Calculations on Rh6NdGe4 (space group P-6m2) with r2SCAN yield a lattice constant a of 7.164 Å, a cell parameter along the c axis of 3.864 Å, a D_calc of 10.18 g/cm³, an average nearest-neighbour interatomic distance of 2.537 Å, a d_min(Ge–first shell) of 2.477 Å and a longest Ge bond length in the first coordination shell of 2.550 Å. When it is measured, a = 7.144 Å (single crystal, single-crystal X-ray diffraction).
With HSE06, we obtain for CeNF (space group R-3m) a lattice constant a of 3.868 Å, a cell parameter along the c axis of 19.71 Å, a D_calc of 6.754 g/cm³, an average nearest-neighbour interatomic distance of 2.320 Å, a d_min(F–first shell) of 2.517 Å and a longest F bond length in the first coordination shell of 2.827 Å.
With r2SCAN, we obtain for Bi2CoZr3Hf3 (space group P-62m) ((0001) in-plane biaxial strain of -0.5%) a lattice constant a of 7.804 Å, a cell parameter along the c axis of 3.664 Å, a D_calc of 11.05 g/cm³, an average nearest-neighbour interatomic distance of 2.821 Å, a d_min(Bi–first shell) of 3.021 Å and a longest Bi bond length in the first coordination shell of 3.078 Å.
With r2SCAN, we obtain for Al5N3PAs (space group R3m) (at 15 GPa) a lattice constant a of 3.027 Å, a cell parameter along the c axis of 47.01 Å, a D_calc of 3.777 g/cm³, an average nearest-neighbour interatomic distance of 1.998 Å, a d_min(P–first shell) of 2.229 Å and a longest P bond length in the first coordination shell of 2.399 Å.
Calculations on ordered Ge1.5Si0.5C (space group Imm2) (at 5 GPa) with r2SCAN yield a lattice constant a of 3.335 Å, a b of 3.527 Å, a cell parameter along the c axis of 15.20 Å, a D_calc of 5.016 g/cm³, an average nearest-neighbour interatomic distance of 2.074 Å and a d_min(Si–first shell) of 2.282 Å.
Calculations on ordered HfS1.2Te0.8 (space group P3m1) with r2SCAN+D3(BJ) yield a lattice constant a of 3.749 Å, a cell parameter along the c axis of 31.37 Å, a D_calc of 6.937 g/cm³ and an average nearest-neighbour interatomic distance of 2.626 Å.
With PBEsol, we obtain for MoZnO3 (space group R3c) a lattice constant a of 5.273 Å, a cell parameter along the c axis of 13.20 Å, a D_calc of 6.565 g/cm³ and an average nearest-neighbour interatomic distance of 1.961 Å.
With r2SCAN, we obtain for BiCd2Ag3O6 (space group C2/m) a lattice constant a of 5.834 Å, a b of 10.14 Å, a cell parameter along the c axis of 6.688 Å, a D_calc of 7.524 g/cm³, an average nearest-neighbour interatomic distance of 2.116 Å and a conventional-cell β of 107.8 °.
With PBEsol, we obtain for USSe (space group Pnma) a lattice constant a of 7.173 Å, a b of 4.002 Å, a cell parameter along the c axis of 8.534 Å, a D_calc of 9.465 g/cm³, an average nearest-neighbour interatomic distance of 2.780 Å and a d_min(Se–first shell) of 2.972 Å.
With r2SCAN, we obtain for Lu2ZnNi2 (space group Immm) a lattice constant a of 4.129 Å, a b of 5.264 Å, a cell parameter along the c axis of 7.874 Å, a D_calc of 10.34 g/cm³, an average nearest-neighbour interatomic distance of 2.562 Å and a d_min(Lu–first shell) of 2.740 Å.
With r2SCAN, we obtain for Al3CuPtRu (space group Cmmm) a lattice constant a of 4.143 Å, a b of 12.47 Å, a cell parameter along the c axis of 12.57 Å, a D_calc of 9.015 g/cm³ and an average nearest-neighbour interatomic distance of 2.538 Å.
Calculations on Cu3AsSSe3 (space group Cm) with PBEsol yield a lattice constant a of 7.700 Å, a b of 7.751 Å, a cell parameter along the c axis of 6.629 Å, a D_calc of 5.488 g/cm³, an average nearest-neighbour interatomic distance of 2.295 Å and a conventional-cell β of 125.1 °.
Calculations on CdZn5 (space group P-62m) with PBEsol yield a lattice constant a of 4.892 Å, a cell parameter along the c axis of 4.430 Å, a D_calc of 7.943 g/cm³ and an average nearest-neighbour interatomic distance of 2.733 Å.
Calculations on PtIr3Nb4 (space group P2/m) (at 7.5 GPa) with r2SCAN yield a lattice constant a of 4.814 Å, a b of 2.818 Å, a cell parameter along the c axis of 9.315 Å, a D_calc of 15.30 g/cm³, an average nearest-neighbour interatomic distance of 2.772 Å and a d_min(Pt–first shell) of 2.789 Å.
Calculations on NiNdO2 (space group P4/mmm) with PBEsol yield a lattice constant a of 3.838 Å, a cell parameter along the c axis of 3.220 Å, a D_calc of 8.225 g/cm³ and an average nearest-neighbour interatomic distance of 2.065 Å. When it is measured, a = 3.928, c = 3.279 Å (infinite-layer tetragonal, 300 K, powder XRD).
With r2SCAN+D3(BJ), we obtain for I (space group I4/mmm) a lattice constant a of 3.212 Å, a cell parameter along the c axis of 7.458 Å, a D_calc of 5.478 g/cm³, an average nearest-neighbour interatomic distance of 3.212 Å, a d_min(I–first shell) of 3.212 Å and a longest I bond length in the first coordination shell of 3.212 Å. In the lab, I2 (A14 (orthorhombic), Cmce) shows a density of 4.932 g/cm³.